Simulation summary

Ca3Y2NpN6 (space group #12) was studied in r2SCAN shifted to the HSE06 gap, where its lowest photon energy with direct absorption coefficient α_dir ≥ 1 μm⁻¹ equals 2.87 eV, its calculated E_onset − Eg equals 0.07 eV, its lowest photon energy with direct absorption coefficient α_dir ≥ 10 μm⁻¹ equals 3.24 eV, its linear absorption coefficient (direct transitions, 589 nm) equals 0.00 per μm and its ideal solar conversion efficiency of a 0.5 micron thick PV cell without phonon-assisted absorption equals 5.5 %.

Within r²SCAN, Sc2ZnAl3 (space group Fmmm) is found to have an absorptive part of the interband relative permittivity at 3 eV of 16 and an absorptive part of the interband relative permittivity at 5 eV of 10.

Cs2CuBr3 (space group #15) was studied in r2SCAN+rVV10, where its heat of formation equals -1.48 eV/atom.

K2AgRhCl6 (space group #164) was studied in r2SCAN+rVV10, where its mean Bader basin volume V_Bader of K equals 21.8 Å3, its mean Bader basin volume V_Bader of Ag equals 20.2 Å3, its mean Bader basin volume V_Bader of Rh equals 13.0 Å3 and its mean Bader basin volume V_Bader of Cl equals 28.7 Å3.

The Mössbauer signal from 193Ir nuclei in WRu2Ir (space group #38) was studied in r²SCAN, where its isomer shift at Ir nuclei with respect to a metallic Ir absorber equals 1.04 mm/s.

CaAgZnCl5 (space group C2/c) was studied in r2SCAN+rVV10, where its density-of-states mass of conduction electrons equals 0.45 mₑ, its electron effective density of states (Nc) at 300 K equals 7.7e+18 cm^-3, its CB1–CB2 separation equals 1.30 eV, its effective hole mass equals 6.4 mₑ, its hole density-of-states effective mass equals 7.6 mₑ and its 300 K effective density of valence-band states NV equals 5.3e+20 cm^-3.

La2PtCu2 (space group #12) was studied in r²SCAN, where its ωp equals 2.90 eV, its rms Fermi velocity ⟨v_F²⟩^(1/2) equals 3.52 ×10⁵ m/s, its ρλ equals 22.3 ×10⁻¹⁶ Ω m², its smallest intraband plasma frequency equals 2.61 eV, its Drude plasma energy (maximum over directions) equals 3.28 eV and its ρ × λ (best axis) equals 17.8 ×10⁻¹⁶ Ω m².

Within r2SCAN+rVV10 shifted to the HSE06 gap, CsLi2ICl2 (space group #11) is found to have a lowest photon energy with direct absorption coefficient α_dir ≥ 1 μm⁻¹ of 6.08 eV, a calculated E_onset − Eg of 0.10 eV, a lowest photon energy with direct absorption coefficient α_dir ≥ 10 μm⁻¹ of 6.73 eV, a linear absorption coefficient (direct transitions, 589 nm) of 0.00 per μm and an ideal solar conversion efficiency of a 0.5 micron thick PV cell without phonon-assisted absorption of 0.0 %.

Within r²SCAN, uranophane (CaU2Si2O10(OH)2·5H2O) (space group #4) is found to have a calculated direct band gap with SOC of 2.06 eV.

Within r2SCAN+rVV10, CaSnSe2 (space group P4/nmm) is found to have a first-neighbor distance r(Ca–Se) of 2.94 Å and a first-neighbor distance r(Sn–Se) of 2.98 Å.

Sc4Ag (space group #139) was studied in r²SCAN, where its resistivity–mean free path product along the worst axis equals 24.7 ×10⁻¹⁶ Ω m² and its current spin polarization equals -14 %.

MnTe (space group #62) was studied in r2SCAN+rVV10, where its maximum spin moment within an atomic sphere equals 4.28 Bohr magnetons and its total energy of the lowest non-AM ordering minus that of the lowest AM ordering equals -76 meV per magnetic atom. In the lab, MnTe (P63/mmc) shows an ordered moment of 4.35 μB (single crystal, for Mn, single-crystal neutron diffraction at 90 K).

YMgZn17 (space group R3m) was studied in r²SCAN, where its resistivity–mean free path product along the worst axis equals 21.2 ×10⁻¹⁶ Ω m².

Within r²SCAN, V6WMo2 (space group #69) is found to have an absorptive part of the interband relative permittivity at 0.5 eV of 52, an absorptive part of the interband relative permittivity at 0.75 eV of 34, an absorptive part of the interband relative permittivity at 1 eV of 28, an absorptive part of the interband relative permittivity at 1.25 eV of 25, an absorptive part of the interband relative permittivity at 1.5 eV of 27 and an absorptive part of the interband relative permittivity at 2 eV of 26.

Within r2SCAN+rVV10, Ba4AgGaS6 (space group #14) is found to have a 4p orbital population per Ga atom (occupied states) of 1.8, a 3p orbital population per S atom (occupied states) of 5.2 and a mean energy of the filled sulfur 3p states measured from the valence band edge of -1.78 eV.

CdB2O2(OH)4 (space group #15) was studied in r²SCAN, where its electron effective mass equals 0.52 mₑ.